First-principles data

r²SCAN+rVV10 run on orthorhombic Rb₂Ni₃Se₄ (Fddd) finished: density = 5.10 g/cm³, energy above competing phases = -48 meV/atom, cohesive energy = 3.77 eV/atom
r²SCAN+U run on Rb2CrF4 (I4/mmm) finished: volume = 17.2 Å³/atom
PBE run on Bi2OS2 (P4/nmm) finished: volume = 22.6 Å³/atom
r²SCAN+rVV10 run on cubic Rb₂AgTmCl₆ (Fm3̄m) finished: volume = 28.8 Å³/atom
HSE06 run on K6TlP3 (P1) finished: calculated least direct gap = 1.49 eV
r2SCAN run on Sc6ZnGa (P-6m2) finished: calculated band gap = 0.00 eV
PBE run on cubic KTl₂MoF₆ (Fm3̄m) finished: energy of formation = -2.19 eV/atom
r²SCAN+rVV10 run on monoclinic Ba₂CdAu₂O₆ (P2/m), without spin polarization finished: density = 7.44 g/cm³, cohesive energy = 4.27 eV/atom
PBE run on tolovkite (IrSbS) finished: density = 10.12 g/cm³, energy above competing phases = -86 meV/atom, cohesive energy = 4.83 eV/atom; vs experiment: density = 10.45 g/cm³ (pyrite type, 298 K, ordered, X-ray density)
PBE run on cubic CsTl₂Bi (Fm3̄m) finished: calculated band gap = 0.00 eV
PBEsol+DMFT at 600 K with a fixed double counting run on orthorhombic V₃SbH (Ama2) finished: magnetic ions' share of the states at the poorer edge of the gap by DMFT, taken as 0 if there is no gap or a wide band sets it = 0.0 %
r2SCAN run on monoclinic europium(II) orthosilicate (P2₁/m) finished: volume = 14.6 Å³/atom; vs experiment: Eu2SiO4 (Pnma): volume = 14.10 Å³/atom (diffraction)